Computed values

Task: estimate the DFT (PBEsol) result for orthorhombic MoW (space group Cmmm, orthorhombic) (+2.4% biaxial strain in the (100) plane).
Answer: density of states within about 0.2 eV of the Fermi level 0.559 states/eV per atom, mean Fermi velocity 7.379 10⁵ m/s, energy relative to the unstrained cell 29.15 meV/atom and mean in-plane stress, positive in tension 12.39 GPa

Q: What does PET-OMAD-S (machine-learned potential) give for Ba3Pb2 (space group P43212)?
A: The energy of formation is -0.58 eV/atom.

Task: estimate the DFT (PBEsol) result for L10 NiZn.
Answer: density of states within about 0.2 eV of the Fermi level 0.296 states/eV per atom, mean Fermi velocity 7.809 10⁵ m/s, shear modulus (Hill average) 72.35 GPa, Young's modulus (Hill average) 190.3 GPa, elastic constant C11 262.6 GPa and elastic constant C12 98.16 GPa

Q: What does DFT (PBE) give for rhombohedral GePd4Si3 (space group R3, rhombohedral) (remark: doubtful: it includes the strain energy of another functional's geometry)?
A: The energy of formation is -0.29 eV/atom.

Task: estimate the MS2 result for tetragonal CHfNW (space group P4/mmm, tetragonal) (on the lattice of TiHfCN).
Answer: theoretical band gap 0.00 eV

Q: What does PET-OMAD-S (machine-learned potential) give for cubic Cu3Se4Ta (space group P-43m, cubic) (remark: without LO-TO splitting)?
A: The top optical phonon is 271 cm-1.

As measured, unstrained C (diamond, Fd-3m) has a smallest direct gap of 7.4 eV (single crystal, 300 K, type IIa, optical).
Q: What does B3PW91 give for 4H diamond (C) (space group P63/mmc, hexagonal) (+0.8% uniaxial strain along [0001])?
A: The theoretical smallest direct gap is 7.133 eV.

Q: What does r2SCAN meta-GGA give for rhombohedral In2N5Y3 (space group R-3m, rhombohedral)?
A: The mean electron mass is 0.52 m_e.

Task: estimate the PET-OMat-S (machine-learned potential) result for rhombohedral AsFe6Ge (space group R-3m, rhombohedral).
Answer: volume 11.6 Å³/atom

Task: estimate the DFT (PBE) result for trigonal Sn2Te3Zn (space group P-3m1, trigonal).
Answer: energy of formation -0.23 eV/atom

Task: estimate the MACE-MPA-0 (machine-learned potential) result for B27 SiTi (+3% uniaxial strain along [010], other dimensions held).
Answer: lowest optical phonon at the zone centre (negative if imaginary) 140.2 cm⁻¹

Measurements on unstrained CrP (Pnma) find a volume of 12.47 Å³/atom (diffraction).
Q: What does r2SCAN meta-GGA give for MnP-type CrP (space group Pnma) (-0.75% biaxial strain in the (001) plane)?
A: The volume is 11.9 Å³/atom.

Task: estimate the MACE-MPA-0 (machine-learned potential) result for B1 CrN (remark: not the ground state).
Answer: longitudinal speed of sound in a polycrystal 5.553 km/s, transverse speed of sound in a polycrystal 2.434 km/s and elastic Debye temperature 398.5 K

Task: estimate the DFT (PBE) result for hexagonal C12LiMg (space group P6/mmm, hexagonal).
Answer: lowest optical phonon at the zone centre (negative if imaginary) 88.12 cm⁻¹

Task: estimate the DFT (PBEsol) result for BaSrNb2O6 (space group P4/mmm) (-2.25% biaxial strain in the (001) plane).
Answer: volume 12.9 Å³/atom

Task: estimate the EAM (force field) result for tetragonal NiZr2 (space group I4/mcm, tetragonal).
Answer: lowest optical phonon at the zone centre (negative if imaginary) 93.86 cm⁻¹

Task: estimate the PET-OMat-S (machine-learned potential) result for monoclinic Co4Si4TiV3 (space group Pm, monoclinic) (+1.6% uniaxial strain along [100]).
Answer: volume 12.4 Å³/atom

Q: What does HSE06@PBE give for BaAl2ZrO6 (space group R32)?
A: The theoretical smallest direct gap is 5.052 eV.

Task: estimate the AM05 result for monoclinic GeRu4Si3 (space group P21, monoclinic) (remark: doubtful: it includes the strain energy of another functional's geometry).
Answer: energy of formation -0.61 eV/atom

Q: What does WC give for tetragonal AuCu2PdSn2 (space group I4mm, tetragonal)?
A: The density of states within about 0.2 eV of the Fermi level is 0.293 states/eV per atom.

Task: estimate the DFT-LDA result for monoclinic CNa2O7PSn (space group P21/m, monoclinic) (remark: doubtful: it includes the strain energy of another functional's geometry).
Answer: energy of formation -2.13 eV/atom

Q: What does r2SCAN meta-GGA give for NiAgCu2 (space group P4mm)?
A: The mean Fermi velocity is 5.265 10⁵ m/s.

Task: estimate the DFT (PBE) result for rhombohedral Al10CuW (space group R-3, rhombohedral).
Answer: density of states within about 0.4 eV of the Fermi level 0.482 states/eV per atom

Task: estimate the LAK result for Zn5S3SeTe (space group Imm2) (-0.5% biaxial strain in the (001) plane).
Answer: theoretical band gap 1.71 eV